Q: What does HSE06 give for monoclinic Lu$_{4}$In$_{2}$O$_{9}$ [No. 12]?
A: The formation energy per atom is -2.90 eV/atom.

Task: estimate the r2SCAN result for monoclinic Tc$_{2}$P$_{3}$ [No. 12].
Answer: formation energy per atom -0.60 eV/atom

Q: What does r2SCAN give for trigonal Rh$_{3}$Pt$_{6}$B [No. 157]?
A: The formation energy per atom is -0.07 eV/atom.

Q: What does PBE give for cubic V$_{3}$P [No. 223]?
A: The formation energy per atom is -0.65 eV/atom.

Q: What does r2SCAN give for triclinic Fr$_{4}$Sn$_{2}$S$_{5}$ [No. 2]?
A: The formation energy per atom is -1.08 eV/atom.

Task: estimate the PBE result for hexagonal UAuSi [No. 187].
Answer: formation energy per atom -0.25 eV/atom

Task: estimate the r²SCAN+D3 result for trigonal BiTeBr [No. 156].
Answer: formation energy per atom -0.55 eV/atom
Experimentally, it has a formation enthalpy of -127.2 kJ/mol (298 K, from decomposition vapour pressure data).

Q: What does r²SCAN+rVV10 give for FePSe3 [P-1]?
A: The formation energy per atom is -0.25 eV/atom.

Task: estimate the r²SCAN+D4 result for monoclinic SbBO$_{3}$ [No. 4].
Answer: formation energy per atom -1.96 eV/atom

Task: estimate the r2SCAN result for monoclinic Li$_{2}$Mn$_{2}$Hg$_{13}$O$_{3}$ [No. 6].
Answer: formation energy per atom -0.65 eV/atom

Task: estimate the r2SCAN result for Ca5Y4O11 [C2/m].
Answer: formation energy per atom -3.49 eV/atom

Q: What does HSEsol give for orthorhombic K$_{2}$LiYP$_{2}$ [No. 72]?
A: The formation energy per atom is -0.86 eV/atom.

Q: What does r²SCAN+rVV10 give for tetragonal Cs$_{2}$BrCl [No. 123]?
A: The formation energy per atom is -2.20 eV/atom.

Q: What does r2SCAN give for monoclinic KSc(SO$_{4}$)$_{2}$ [No. 12]?
A: The formation energy per atom is -2.21 eV/atom.

Task: estimate the r2SCAN result for K5Mo3Re8O31 [Amm2].
Answer: formation energy per atom -1.91 eV/atom

Q: What does r2SCAN give for zircon-type EuAsO$_{4}$?
A: The formation energy per atom is -2.29 eV/atom.

Task: estimate the PBE result for tetragonal Li$_{3}$CuS$_{2}$ [No. 115].
Answer: formation energy per atom -1.04 eV/atom

Q: What does r2SCAN give for tetragonal NdMn$_{2}$Ge$_{2}$ [No. 139]?
A: The formation energy per atom is -0.62 eV/atom.

Q: What does r2SCAN give for tetragonal CaNi$_{2}$Bi$_{2}$ [No. 129]?
A: The formation energy per atom is -0.25 eV/atom.

Q: What does r²SCAN+U give for rhombohedral Cu$_{3}$CoO$_{6}$ [No. 146]?
A: The formation energy per atom is -0.78 eV/atom.

Task: estimate the PBE result for CsCuZrS3 [Cmcm].
Answer: formation energy per atom -1.30 eV/atom

Task: estimate the PBE result for Mn3FeCo4P4 [Pm].
Answer: formation energy per atom -0.61 eV/atom

Q: What does PBE give for trigonal LaYFe$_{2}$I [No. 156]?
A: The formation energy per atom is -0.49 eV/atom.

Q: What does PBE give for trigonal Zr$_{2}$BBr$_{2}$ [No. 164]?
A: The formation energy per atom is -1.19 eV/atom.